Calculations on Ge4SSeTe2 in Pmm2 with PET-MAD-S 1.6 (machine-learned potential) yield a formation enthalpy of -0.07 eV/atom.
Calculations on Ti4AlC2Bi in P-6m2 (on the lattice of Ti4AlC2Sb) with DFT-PBE yield a DOS near EF (about ±0.2 eV) of 0.419 states/eV per atom.
Experiment gives unstrained BaFeO3 (cubic perovskite, Pm-3m) a saturation moment per atom of 0.7 μB (powder, in a saturating field, magnetisation). Calculations on BaFeO3 in Pm-3m (sheared by +1.5% between the [001] and [110] axes) with DFT-r2SCAN yield a magnetic moment of 0.80 μB per atom.
With MACE-MPA-0+D3(BJ) (machine-learned potential), we obtain for Zr3Si3N8 in P-6 a formation enthalpy of -1.18 eV/atom.
In the lab, Fe3Sn (P63/mmc) shows an ordered moment of 2.2 μB (for Fe, saturation magnetisation). Calculations on Fe3Sn in P63/mmc (spins alternating (0001) planes) with DFT-PBEsol yield a DOS near EF (about ±0.2 eV) of 0.944 states/eV per atom, a maximum site-projected spin moment of 2.058 Bohr magnetons and a total energy with respect to the ferromagnetically initialised solution of 172.5 meV per Fe atom.
Measurements on unstrained ScAlO3 (Pnma) find a volume of 9.30 Å³/atom (283 K, diffraction). With PET-OMAD-S (machine-learned potential), we obtain for ScAlO3 in C2/m (-0.75% biaxial strain in the (001) plane) a mean atomic volume of 10.2 Å3/atom.
Calculations on VHfS4 in P2/m with DFT-PBE yield a DOS near EF (about ±0.2 eV) of 0.437 states/eV per atom, a spin polarisation of the electronic states near the Fermi level of 89.64 % and a maximum site-projected spin moment of 1.323 Bohr magnetons.
Calculations on MnCoN in Pnma with PET-OMat-S (machine-learned potential) yield a formation enthalpy of 0.00 eV/atom.
As measured, Pd2Si (P-62m) at ambient pressure has a band gap of 0 eV (a metal, no gap). Calculations on palladium silicide in P63/mmc (under 1.5 GPa) with AM05 yield a calculated band-gap energy of 0.00 eV.
With DFT-r2SCAN, we obtain for Mg3Cd2Zn3O8 in P3m1 a CBM effective mass of 0.24 m0.
Calculations on Fe5Co4Ni in P4/mmm with MACE-MPA-0 (machine-learned potential) yield a G_Hill of 92.60 GPa, a Hill-averaged Young's modulus of 240.4 GPa, an elastic stiffness coefficient c11 of 269.9 GPa, an elastic stiffness coefficient c12 of 166.1 GPa, an elastic stiffness coefficient c13 of 163.7 GPa and an elastic stiffness coefficient c33 of 259.1 GPa.
With PET-MAD-S 1.6 (machine-learned potential), we obtain for Cd3Zn2S3Se2 in Cm a lowest optical phonon frequency at Γ (imaginary shown as negative) of 38.61 cm⁻¹.
Experimentally, SrHfO3 (cubic perovskite, Pm-3m) has a band gap of 6.1 eV. Calculations on tetragonal SrHfO3 in I4/mcm with DFT-PBE yield a calculated band-gap energy of 4.18 eV.
Calculations on GaAlNAs in P3m1 with revPBE yield a DOS near EF (about ±0.2 eV) of 0.140 states/eV per atom.
Calculations on TaSbO5 in Pm with DFT-PBE yield a CBM effective mass of 0.46 m0.
Calculations on MnFe2Pt4Ni5 in Pmmm (+2% strain along [100], no Poisson relaxation) with DFT-PBEsol yield a ⟨dNN⟩ of 2.573 angstrom, a shortest Mn–neighbor distance in the first coordination shell of 2.604 angstrom and a distance from Mn to its farthest first-shell neighbor of 2.622 angstrom.
Calculations on Ti3SiO8 in P2/m with LAK yield a directional harmonic mean hole mass ⟨1/mh*⟩⁻¹ of 1.962 m0.
With DFT-PBEsol, we obtain for InGaAlN3 in P3m1 (+2.25% (0001) biaxial strain, out-of-plane dimension fixed) a calculated band-gap energy of 0.55 eV.
With MACE-MPA-0 (machine-learned potential), we obtain for ZnCdO2 in P4/mmm (+2.4% biaxial strain in the (100) plane) a strain energy per atom of 9.436 meV per atom and an average in-plane stress (σxx + σyy)/2 (tensile > 0) of 5.106 GPa.
Calculations on TaVMoO8 in Cm (under 10 GPa) with DFT-r2SCAN yield a CBM effective mass of 1.12 m0.
Calculations on ordered Mg0.2Zn0.8O in Cm (-2% (100) biaxial strain) with SevenNet-l3i5 (machine-learned potential) yield a strain energy per atom of 5.614 meV per atom and an average in-plane stress (σxx + σyy)/2 (tensile > 0) of -3.629 GPa.
Calculations on WMo3S3Te5 in Pm (under 3 GPa) with rev-vdW-DF2 yield a CBM effective mass of 0.53 m0.
Calculations on HfSnS4 in P-3m1 (keeping the HfSnSe4 lattice) with DFT (LDA) yield a calculated band-gap energy of 0.94 eV.
In the lab, TaVO5 (Pnma) shows a volume of 16.19 Å³/atom (diffraction). Calculations on TaVO5 in I4mm with rev-vdW-DF2 yield a mean atomic volume of 17.0 Å3/atom.